First-principles data

CSi2O6 (space group C222) by HSEsol => calculated band gap 7.8 eV
Cd2As3I (space group C2/c), +4.5% biaxial strain parallel to (001), zero out-of-plane strain by DFT-PBEsol => calculated band gap 0.6 eV
InGaN2 (space group P3m1) by HSE06@PBE => calculated band gap 1.3 eV [observed: In0.5Ga0.5N (alloy, wurtzite, P63mc): band gap = 1.75 eV (film, 295 K, optical absorption)]
BaSrZrPbO6 (space group Pmmm), in the unit cell of BaSrZrTiO6 by DFT-PBEsol => calculated band gap 2.5 eV
AlB3N4 (space group Pm), +2% uniaxial strain along [100] by GW (G0W0 from PBEsol) => calculated band gap 4.3 eV
BaSrHfZrO6 (space group Pmmm), uniaxially strained by -0.5% along [001] by B3LYP => calculated band gap 5.4 eV
Al2AsSb (space group Pmn21), -4.5% [010] uniaxial strain, lateral dimensions fixed by GW (G0W0 from PBE) => calculated band gap 1.3 eV
BiSb3Se6 (space group R3m) by revPBE+D3(BJ) => calculated band gap 0.0 eV
Sn2GeSi (space group P3m1) by LAK (remark: doubtful: so small a gap may close between the k-points) => calculated band gap 0.1 eV
lithium indate (LiInO2) (space group P-6m2), 4 GPa, relaxed from P3m1 by DFT-PBEsol => calculated band gap 0.5 eV [observed: LiInO2 (I41/amd): optical gap = 4.0 eV (from a Tauc plot, at an unstated temperature, by diffuse reflectance, on a powder)]
diamond-cubic Ge (space group Fd-3m) by r2SCAN+rVV10 => calculated band gap 0.4 eV
Ba2BiTaSe6 (space group Fm-3m) by DFT-PBEsol => calculated band gap 0.4 eV
zinc-blende cadmium monosulfide (space group F-43m), biaxially strained by +3% in the (111) plane by DFT (LDA) => calculated band gap 0.6 eV [observed: unstrained CdS (sphalerite, F-43m): band gap = 2.42 eV (298 K)]
MoTaNbC3 (space group P3m1) by vdW-DF => calculated band gap 0.0 eV
CdMnTe2 (space group Cm), biaxially strained by -0.75% in the (001) plane by PBEsol0 (remark: doubtful: the step to a band edge, which was taken from another method's bands, may not hold here) => calculated band gap 2.8 eV [observed: unstrained CdMnTe2 (alloy, F-43m): band gap = 2.1 eV (293 K, optical absorption edge)]
Mg2Ge2N3Cl3 (space group R3), in the unit cell of Cd2Ge2N3Cl3 by PBEsol+D3 => calculated band gap 1.3 eV
wurtzite indium monoantimonide by PBE0 => calculated band gap 0.6 eV [observed: InSb (sphalerite, F-43m): band gap = 0.18 eV (at Γ)]
La3TaO7 (space group Cmmm), biaxially strained by -1% in the (001) plane by DFT-PBE => calculated band gap 3.5 eV [observed: unstrained La3TaO7 (orthorhombic weberite, Cmcm): band gap = 4.6 eV]
wurtzite ZnS (space group P63mc) by GW (G0W0 from PBE) => calculated band gap 3.2 eV [observed: band gap = 3.91 eV (2H, 2 K, gap at Gamma)]
CdZn2SSe2 (space group Cm), uniaxially strained by -1% along [100] by HSE06@PBE => calculated band gap 1.9 eV
NaAgSe (space group P4/nmm) by B3LYP => calculated band gap 1.4 eV
SnSSe (space group Cm), biaxially strained by -0.8% in the (001) plane by HSE06@PBE => calculated band gap 1.4 eV [observed: SnSSe (alloy, P-3m1): band gap = 1.59 eV (nanostructure, diffuse reflectance)]
ZrSiC2 (space group P63mc), biaxially strained by -1% in the (0001) plane by GLLB-SC => calculated band gap 1.7 eV
Sn2S2SeTe (space group P3m1), biaxially strained by -2% in the (0001) plane by DFT (LDA) => calculated band gap 0.0 eV
W3Mo2 (space group Fmmm), biaxially strained by -2.4% in the (100) plane by DFT-PBE => calculated band gap 0.0 eV
indium monoiodide (InI), two-dimensional crystal, in-plane uniaxial ε = +1%, ⊥ shortest lattice translation, other dimensions kept constant by DFT-PBE => calculated band gap 2.1 eV
TaNbO5 (space group C2/m) by HSE06@PBE => calculated band gap 3.7 eV
Ga3AlN4 (space group P3m1), -1.2% biaxial strain in the (10-10) plane by DFT-PBE => calculated band gap 2.5 eV [observed: Al0.25Ga0.75N (alloy): optical gap = 4.2 eV (film, nanostructure, 10 K, approximate absorption edge, waveguide layer in GaN quantum dot heterostructure, photoluminescence excitation)]
InAlP2 (space group P3m1) by GW (G0W0 from PBE) => calculated band gap 2.1 eV [observed: In0.5Al0.5P (zincblende random alloy, F-43m): smallest direct gap = 2.6 eV (film, low-temperature optical absorption)]
SnZn3Zr4O12 (space group Im-3) by DFT-HSE06 => calculated band gap 4.7 eV
Ga5BAs6 (space group P3m1), biaxially strained by +3% in the (10-10) plane by rSCAN (remark: doubtful: the gap is so narrow that the bands may be crossed or inverted) => calculated band gap 0.1 eV
W3SnSe5Te3 (space group Pm), -1.5% uniaxial strain along [010] by PBE+D3(BJ) => calculated band gap 0.0 eV